Simulation summary

r2SCAN gives Cu2InAlSeS3 (#1) an energy cost of the most favourable interchange of two atoms of different species of 0.05 eV.

HSE06 predicts that Cs8Cu16PdV7Se32 (P1) has a calculated E_gap of 0.76 eV.

r²SCAN, against HSE06's band edges predicts that Ag in an interstitial position in 2H-SiC has a donor transition level below the conduction band minimum of 0.79 eV, an acceptor ionisation energy (EA − EV) of 2.68 eV and a depth of the defect's deepest level from the nearer band edge of 0.79 eV.

r²SCAN+U gives LiBa4CuO4(CO3)2 (#121) an elongation of the Wulff polyhedron of 1, an equilibrium crystal shape (ECS) flatness of 1.07, a fraction of the Wulff shape covered by the predominant {hkl} family of 51 %, an area-averaged γ of the equilibrium crystal shape (ECS) of 0.64 J/m^2, an E_form (5 nm NP) of -2.306 eV atom⁻¹ and a sphericity of the Wulff shape of 0.92.

r2SCAN gives Ag8Sn3 (#12) an atomic volume of 19.1 Å³/atom.

RPBE predicts that the (11-23) CsHgBi surface (#194) (remark: perhaps lowered by a distortion) has a surface energy σ of 0.11 J/m^2.

the study of a defect in HSE06 (with r²SCAN's lattice and size correction) gives Cl in an interstitial position in Cu2Al2TeS3 (#5) a depth of the defect donor level from the conduction band edge (HSE06 hybrid functional) of 1.84 eV, a defect acceptor ionization energy EA − EV calculated with HSE06 of 0.60 eV and a HSE06 trap depth of the deepest defect level, relative to the nearest band edge of 0.60 eV.

G0W0 from r²SCAN (with r²SCAN's spin-orbit coupling added) gives ordered Cd0.75Zn0.25Se (#215) a calculated lowest direct energy gap at the G0W0 level including spin–orbit interaction of 1.73 eV and a calculated difference between the direct and fundamental band gaps (G0W0+SOC) of 0.00 eV.

DD-RSH-CAM with spin-orbit coupling predicts that SrLaGaO4 (#19) has a calculated energy by which the lowest direct gap exceeds the band gap with the DD-RSH-CAM functional of 0.00 eV.

r2SCAN gives MgPdAl (Imma) a bulk modulus B0 of 109 GPa.

r2SCAN gives Ca5Rh14B10 (Fmmm) a formation energy per atom of -0.70 eV atom⁻¹.

r2SCAN predicts that La6SnO12 (P-1) has an atomic volume of 16.3 Å³/atom.

r²SCAN+rVV10 gives ZrMo2O8 (#15) a formation energy per atom of -2.57 eV atom⁻¹.

HSE06 predicts that ordered Ge0.75Si0.25O2 (#154) has a calculated E_gap of 5.86 eV.

r2SCAN gives AlB2-type ZrB2 (#191) a formation energy per atom of -1.07 eV atom⁻¹. As measured, it has a formation enthalpy of -322.6 kJ/mol (single crystal, 298.15 K, recommended value).

r²SCAN+rVV10 gives Ba6Mn5O16 (#64) a bulk modulus B0 of 108 GPa.

derived from HSE06, and from the study of doping limits (r²SCAN, against HSE06's band edges) predicts that ordered In1.5Al0.5O3 (#148) has a width of the Fermi-level window between the doping limits of 3.78 eV.

r2SCAN predicts that CaBe2Ge2-type LaIr2Si2 has a calculated E_gap of 0.00 eV. In experiments on it, the band gap is 0 eV (a metal, no gap).

r²SCAN+rVV10 predicts that C4S2F12 (#14) has a bulk modulus B0 of 15 GPa.

r2SCAN gives cubic BaThO3 a calculated E_gap of 3.69 eV.

HSE06 gives CaTaO2N (#33) a net magnetic moment μ of 0.00 μ_B/atom.

r2SCAN predicts that NaIr2O6 (#162) has a max. atomic moment of 0.19 μ_B, a magnetic polarization J of 0.00 T, a modulus of the electron spin polarization P(EF) of 0.00 % and an energy of the lowest non-ferromagnetic order relative to the ferromagnetic state of -6 meV per magnetic atom.

r2SCAN predicts that the (0001) La3Rh2 surface (#148) has a surface energy σ of 0.82 J/m^2.

r²SCAN+rVV10, averaged at 300 K gives RbHg(NO3)Br2 (#194) an average effective mass of holes of 38.06 m0.

the study of a defect (r²SCAN+rVV10, along one configuration coordinate) predicts that Cd replacing As in anorpiment (As2S3) has a defect emission linewidth (FWHM) at T = 300 K of 0.47 eV and a Huang-Rhys factor of the defect of 39.3.

r2SCAN gives the (131) TiTa5C6 surface (#12) a work function of 3.54 eV.

HSE06 predicts that Ba3PdSb2 (#62) has a calculated E_gap of 0.73 eV.

r²SCAN+rVV10 predicts that CaCdO2 (#123) has a bulk modulus B0 of 135 GPa.

RPBE gives the (10-10) Co3Si surface (#194) a RPBE adsorption energy of O of 0.05 eV, a RPBE adsorption energy of N of -0.05 eV and a RPBE adsorption energy of N relative to that of O of -0.10 eV.

r2SCAN gives the (102) K8Ag8YBi7Cl40 surface (#2) an ionisation energy of 6.32 eV.

r2SCAN predicts that Y2CdGe2 (#127) has a formation energy per atom of -0.82 eV atom⁻¹.

r2SCAN predicts that K3AgF6 (#14) (remark: the magnetic order is undecided) has a max. atomic moment of 0.96 μ_B, a magnetic polarization J of 0.13 T and an energy of the lowest non-ferromagnetic order relative to the ferromagnetic state of -1 meV per magnetic atom.